DFT results

TASK gives wolframite-type O4WZn an excess of the minimum direct energy gap over Eg (DFT, TASK functional) of 0.06 eV.
r2SCAN meta-GGA gives ordered GdI0.5Cl2.5 in No. 38 (remark: the magnetic order is undecided) a highest magnetic moment on any atom of 6.98 μ_B, a net magnetization of 0.71 T and an energy of the lowest non-ferromagnetic order relative to the ferromagnetic state of 0.0 meV per magnetic atom.
r2SCAN meta-GGA predicts that the Dy11In9Ni4(110) surface in No. 65 (treated as non-magnetic) has a workfunction of 3.39 eV.
r2SCAN meta-GGA gives In2Sn in No. 12 a second-highest principal plasma energy divided by the highest of 1, a solar absorptance of a flat surface of 12 %, a −ε′/ε″ (1550 nm) of 2.47, a reflectance (1550 nm) of 95 % and a polarised reflectance contrast ΔR at 1550 nm of 1 points.
the Bethe-Salpeter equation for an X-ray absorption spectrum (on r²SCAN's bands) predicts that Cl6Cs2Ge in No. 225 has a BSE absorption cross-section at the first Cl K-edge peak of 0.15 Mb.
r²SCANh gives Cl8Mn3Na in No. 12 a theoretical minimum direct band gap of 1.08 eV, a density ρ of 2.68 g/cc and an E_compound − E_competing phases of 20 meV atom⁻¹.
the Boltzmann equation for a metal (r²SCAN, scaled by Ziman's formula, with PBEsol's spin-orbit correction) gives AlAuIn in No. 216 (spin-orbit: if heavy) a Ziman resistivity ρe-ph at T = 77 K (r²SCAN plus SOC correction, if any) of 1.32 uOhm cm.
r2SCAN meta-GGA predicts that PtTiZn2 in No. 225 has a total magnetic moment per atom of 0.00 Bohr magnetons per atom.
r²SCAN+rVV10 gives Bi2O5Ti in No. 36 a modulus of rigidity of 42 GPa and an elastic modulus of 99 GPa.
In the lab, Li5O5Sb (C2/m) shows a volume of 9.64 Å³/atom (diffraction). r2SCAN meta-GGA predicts that Li5O5Sb in No. 15 has a V/N of 9.7 Å3/atom.
DFT (PBEsol) predicts that NiZnZr4 in No. 97 has a resistivity of a square wire of width 8 nm at 300 K of 96.7 uOhm cm.
RPBE gives BaOTeZn in No. 186 (compare: mixture) a volume calculated with the RPBE functional of 27.67 Å3/atom and a RPBE formation energy of -1.595 eV/atom.
Boltzmann equation in r²SCAN predicts that MgCdSe2 in P-4m2 has a coherence fraction κC/(κP + κC) at 300 K from r2SCAN BTE calculations of 0.78 %, a κL,max/κL,min at 300 K (r2SCAN, BTE) of 1.21, a 300 K lattice thermal conductivity (LTC) in the lowest-κ direction from r2SCAN Boltzmann transport calculations of 6.66 W m⁻¹ K⁻¹, a mean relative spectral width of the phonon modes at 300 K from Boltzmann transport theory at the r²SCAN level of 1.11 % and an avg. lattice thermal conductivity (LTC) at 300 K with the r2SCAN meta-GGA of 7.61 W m⁻¹ K⁻¹.
r²SCAN+rVV10 gives O3RhSr2 in No. 71 a ΔEf of -2.35 eV/atom.
r²SCAN0 predicts that calcite-type AlBO3 in No. 167 (remark: without LO-TO splitting) has an ω_max(Γ) of 1304 cm⁻¹.
r2SCAN meta-GGA gives Fe3MnTa2 in No. 194 a V/N of 13.5 Å3/atom.
r²SCAN+rVV10 gives the AgAsCu2Te4(102) surface in No. 82 a surface energy γ of 0.38 J m-2.
r²SCAN+rVV10 predicts that InNaTe2 in No. 122 (remark: without LO-TO splitting) has an ω_max(Γ) of 178 cm⁻¹.
r2SCAN meta-GGA predicts that the AlCdCuTe3(010) surface in No. 8 has an ionization potential (IP) of 5.07 eV.
DD-r²SCANH with spin-orbit coupling predicts that O8Sn3Ti in No. 71 has a theoretical band-gap energy of 4.56 eV.
r²SCAN, from the optical spectrum gives N4Ta3Zr in No. 221 a Drude plasma energy ħω_p of 10.00 eV.
Meep, on r²SCAN predicts that MgZrAg in P4/nmm has a contrast of the reticle's dense line/space pattern of 93.8 % and a best focus (BF) difference between two pitches on the photomask of 12.5 nm.
r2SCAN meta-GGA gives the (001) surface of Zr2Pd3P3 in Pnma a workfunction of 4.51 eV.
r²SCAN+rVV10, harmonic predicts that ordered Cd0.8Zn0.2Te in No. 160 (element: Te) has a frequency of the lowest-lying optic mode at the Brillouin-zone centre (r²SCAN, imaginary taken as negative) of 21 cm⁻¹, a r2SCAN frequency of the highest-lying Γ phonon before the LO-TO correction of 185 cm⁻¹, a min. cell-doubling phonon freq. (r2SCAN, imaginary as negative) of 12 cm⁻¹, a r2SCAN imaginary soft-mode frequency (most negative value, 0 if none) of 0 cm⁻¹, a r²SCAN maximum phonon frequency ω_max of 189 cm⁻¹ and an average phonon frequency ⟨ω⟩ calculated with r2SCAN of 105 cm⁻¹.